Calculated properties

formula  space group  experiment  functional  remark  result
Ca3Fe2Si3O12  Ia-3d  shear modulus = 90 GPa (andradite, garnet, single crystal, 298 K, 96 mol% andradite), C11 = 289 GPa (andradite, garnet, single crystal, 298 K, 96 mol% andradite), C12 = 92 GPa (andradite, garnet, single crystal, 298 K, 96 mol% andradite)  vdW-DF-cx  -  isotropic shear modulus 80.2 GPa; isotropic Young's modulus 203 GPa; isotropic Poisson's ratio 0.268; elastic constant C11 263 GPa; elastic constant C12 87.5 GPa; elastic constant C13 87.5 GPa
rock-salt KF  -  longitudinal speed of sound = 4.63 km/s (rock salt, polycrystal), transverse speed of sound = 2.587 km/s (298 K), Debye temperature = 336 K (cubic)  SCAN  -  longitudinal speed of sound 4.85 km/s; transverse speed of sound 2.64 km/s; Debye temperature 323 K
Na2Mg(CO3)2  R-3  -  GGA-PBE  -  isotropic shear modulus 33.7 GPa; isotropic Young's modulus 85.5 GPa; isotropic Poisson's ratio 0.269; elastic constant C11 161 GPa; elastic constant C12 42.8 GPa; elastic constant C13 22.5 GPa
L12 FePd3  -  ordered moment = 3 μB (for Fe, neutron diffraction), ordered moment = 0.4 μB (for Pd, approximate value)  vdW-DF2  -  spin moment of Fe 3.31 μB; spin moment of Pd 0.33 μB
WTe2  Pmn21  formation enthalpy = -0.131 eV/atom (single crystal, 298.15 K, fluorine combustion calorimetry)  rVV10  -  formation energy 0.01 eV/atom
rock-salt AgCl  Fm-3m  shear modulus = 7.1 GPa, Young's modulus = 20 GPa, Poisson's ratio = 0.41 (cerargyrite), C11 = 60.1 GPa (single crystal, 293 K, ultrasonic), C12 = 39.08 GPa (single crystal, 20 K, ultrasonic)  revPBE+D3  -  isotropic shear modulus 7.45 GPa; isotropic Young's modulus 21.3 GPa; isotropic Poisson's ratio 0.427; elastic constant C11 73.9 GPa; elastic constant C12 35.5 GPa; elastic constant C13 35.5 GPa
gray antimony (Sb)  -  shear modulus = 20.4 GPa, Young's modulus = 77.9 GPa (298 K), Poisson's ratio = 0.25 (α-As type), C11 = 101 GPa (trigonal, single crystal, 298 K), C12 = 34.5 GPa (single crystal, 295 K), C13 = 26.13 GPa (single crystal, 298 K)  AM05  -  isotropic shear modulus 29.4 GPa; isotropic Young's modulus 71.1 GPa; isotropic Poisson's ratio 0.208; elastic constant C11 101 GPa; elastic constant C12 23.5 GPa; elastic constant C13 23.4 GPa
orthorhombic NiNb2O6  Pbcn  volume = 11.16 Å³/atom (diffraction)  r²SCAN+U  -  volume 11.2 Å³/atom
triclinic K2Mo2O7  P-1  -  LDA  -  lattice constant a 6.801 Å; lattice constant b 7.075 Å; lattice constant c 7.342 Å; cell angle α 83.18 degrees; cell angle β 66.51 degrees; cell angle γ 84.23 degrees
double perovskite Sr2InNbO6  P2_1/c  -  r²SCAN  of the electrons alone, at long wavelengths  refractive index 2.08; birefringence 0.00902
alpha-Li2IrO3  C2/m  a = 5.17, b = 8.937, c = 5.123 Å (powder XRD, on the paper's own axes)  HSE06  -  lattice constant a 5.178 Å; lattice constant b 8.794 Å; lattice constant c 5.116 Å; cell angle β 110.29 degrees
orthorhombic LaFeO3  -  saturation moment per atom = 0.0088 μB (orthorhombic perovskite, single crystal, in a saturating field, weak ferromagnetic moment of canted antiferromagnet)  PBE+U  in its own antiferromagnetic order  magnetic moment 0.00 μB/atom
CsCl-type LuIr  -  formation enthalpy = -171 kJ/mol (298 K, high temperature calorimetry)  HSE06  -  formation energy -1.01 eV/atom
AlB2-type TaB2  P6/mmm  Debye temperature = 545 K  revTPSS  -  longitudinal speed of sound 7.01 km/s; transverse speed of sound 4.16 km/s; Debye temperature 657 K
GdN  Fm-3m  formation enthalpy = -331 kJ/mol (rock salt)  GGA-PBEsol  -  formation energy -1.72 eV/atom
o-Ni4B3  -  a = 11.954, b = 2.982, c = 6.568 Å (diffraction, on the paper's own axes)  r²SCAN+D4  -  lattice constant a 11.794 Å; lattice constant b 2.972 Å; lattice constant c 6.490 Å
monoclinic CaSnSiO5  C2/c  -  revPBE  -  bulk modulus 102 GPa
alpha-ThSi2-type LaSi2  I41/amd  -  r²SCAN0  -  volume 21.8 Å³/atom
CaC2-type LuC2  I4/mmm  -  optB86b-vdW  -  volume 12.6 Å³/atom
haydeeite (Cu3Mg(OH)6Cl2)  -  a = 6.273, c = 5.747 Å (293 K, diffraction)  r²SCANh  -  lattice constant a 6.225 Å; lattice constant c 5.771 Å
rock-salt MgS  -  -  MS2  -  elastic constant C33 156 GPa; elastic constant C44 60.3 GPa; elastic constant C66 60.3 GPa
TbVO4  I41/amd  volume = 13.44 Å³/atom (diffraction)  revTPSS  -  volume 13.5 Å³/atom
UB4  P4/mbm  -  SCAN  -  spin moment of U 1.47 μB
chalcopyrite AgGaS2  -  C33 = 75.8 GPa (tetragonal, single crystal, 298 K), C44 = 24.1 GPa (chalcopyrite, Brillouin scattering), C66 = 30.8 GPa (chalcopyrite, Brillouin scattering)  vdW-DF-cx  -  elastic constant C33 78.7 GPa; elastic constant C44 16.4 GPa; elastic constant C66 31.6 GPa